Formula  Space group  System  Theory  Remark  Result  measured
rock salt BaSe  -  -  SevenNet-l3i5 (machine-learned potential)  -  mean atomic volume 37.4 Å3/atom  volume = 35.94 Å³/atom (diffraction)
Zr2Hf4Se7S5  -  isolated sheet  PBE  -  calculated bandgap 0.68 eV  -
(100) Al3GaInAs5 surface  Imm2  4.1-Å-thick slab  PBEsol  -  ⟨d_NN⟩ 2.423 angstrom; slab thickness between the outermost nuclei 3.025 angstrom; shortest nearest-neighbor distance 2.393 angstrom  -
AlIn2N3  P3m1  S-on-N substitution (site 1 of 6), 1 of 18 replaced  PBE  -  cell length a 3.462 angstrom; unit cell dimension c 17.02 angstrom; average bond length at the dopant site (4 nearest neighbors) 2.478 angstrom; volume change per atom 3.689 %  -
HfSSe  C2/m  sheet, 5 layers  PBE+D3(BJ)  -  conduction band minimum below the vacuum level 5.22 eV  -
In2PAs  Pmn21  -  r2SCAN  -  mean atomic volume 27.1 Å3/atom  -
SnZnPd4Li2  R-3m  In-on-Zn substitution, 1 of 4 replaced  LDA  doubtful: it includes the strain energy of another functional's geometry  substitution energy -0.18 eV  -
ZnMn2S3  Immm  -  PBEsol  not the ground state  isotropic aggregate V_P 5.061 km/s; isotropic aggregate V_S 2.965 km/s; Debye temperature Θ_D from the average sound velocity 392.6 K  -
Ga5InTe6  Cm  -  optB88-vdW  -  calculated lowest direct band-gap energy E_dir 0.894 eV  -
(11-20) NiAs-type BiNi surface  -  4.1-Å-thick slab  SevenNet-l3i5 (machine-learned potential)  -  surface energy 0.43 J m-2  -
(11-20) GaBSb2 surface  P3m1  4.0-Å-thick slab  PBEsol  -  ⟨d_NN⟩ 2.296 angstrom; slab thickness between the outermost nuclei 2.901 angstrom; shortest nearest-neighbor distance 2.192 angstrom  -
ZrHf4N5  C2/m  neutral H at an interstitial site, simulation box of 30 atoms  PBEsol  -  DOS within ~0.4 eV of E_F 0.290 states/eV per atom  -